Calculated properties

Formula	Symmetry	Case	Theory	Remark	Result	experiment
cubic ordered InAs0.75P0.25	P-43m, #215	+2.4% biaxial strain parallel to (001)	GFN1-xTB (tight binding)	-	lowest zone-centre optic mode frequency (negative when imaginary) 22.80 1/cm	-
tetragonal SiS2	-	-	revPBE+D3(BJ)	doubtful: it relaxed to a cell whose proportions differ from the given one's by over 8%	lowest zone-centre optic mode frequency (negative when imaginary) 142.8 1/cm	-
tetragonal ordered AlAs0.5Sb0.5	P-4m2, #115	-	PBE+D3(BJ)	-	lowest zone-centre optic mode frequency (negative when imaginary) 73.21 1/cm	-
trigonal Al2NP	P3m1, #156	under uniaxial strain of -2.4% in the [1-100] direction	PET-OMAD-S (machine-learned potential)	-	lowest zone-centre optic mode frequency (negative when imaginary) 142.3 1/cm	-
orthorhombic RbYOTe	Pmm2, #25	-2.25% biaxial strain parallel to (001)	PBEsol	-	lowest zone-centre optic mode frequency (negative when imaginary) 40.45 1/cm	-
trigonal BeH2	P3_121, #152	-	PBE	-	lowest zone-centre optic mode frequency (negative when imaginary) 236.7 1/cm	-
cubic ordered InSb0.25P0.75	P-43m, #215	-	GFN1-xTB (tight binding)	-	lowest zone-centre optic mode frequency (negative when imaginary) 22.95 1/cm	-
monoclinic ZrGeSi2O8	C2, #5	-	SevenNet-l3i5+D3(BJ) (machine-learned potential)	-	lowest zone-centre optic mode frequency (negative when imaginary) 60.12 1/cm	-
rhombohedral ScSb3Se2Te4	R3m, #160	-	PET-OMat-S+D3(BJ) (machine-learned potential)	-	lowest zone-centre optic mode frequency (negative when imaginary) 22.22 1/cm	-
trigonal LuF3	P-3m1, #164	-	PBE	-	lowest zone-centre optic mode frequency (negative when imaginary) 139.2 1/cm; relative permittivity εr (electronic contribution, averaged over directions) 2.362; direction-averaged n(0) 1.537; birefringence Δn (ne − no) -0.003	LuF3 (Pnma): electronic permittivity = 2.453 (along c, 295 K, polarized infrared reflectance), refractive index = 1.525 (at 589 nm)
MgZnO2	P3m1	+3% biaxial strain in the (11-20) plane	MACE-MPA-0 (machine-learned potential)	-	lowest zone-centre optic mode frequency (negative when imaginary) 122.6 1/cm	-
orthorhombic ordered GaP0.5As0.5	Pmn2_1, #31	-	GFN1-xTB (tight binding)	-	lowest zone-centre optic mode frequency (negative when imaginary) 62.16 1/cm	-
BaSrHfTiO6	F-43m	-	SevenNet-l3i5 (machine-learned potential)	-	lowest zone-centre optic mode frequency (negative when imaginary) -36.31 1/cm	-
rock-salt AgBr	Fm-3m	-0.5% biaxial strain in the (111) plane	GFN1-xTB (tight binding)	-	lowest zone-centre optic mode frequency (negative when imaginary) 64.41 1/cm	-
cubic Cs2LiLaF6	Fm-3m, #225	-	r2SCAN	-	lowest zone-centre optic mode frequency (negative when imaginary) 73.72 1/cm	-
NbWS4	-	sheet, +1.5% biaxial strain in its plane	PET-OMat-S (machine-learned potential)	-	lowest zone-centre optic mode frequency (negative when imaginary) 125.9 1/cm	-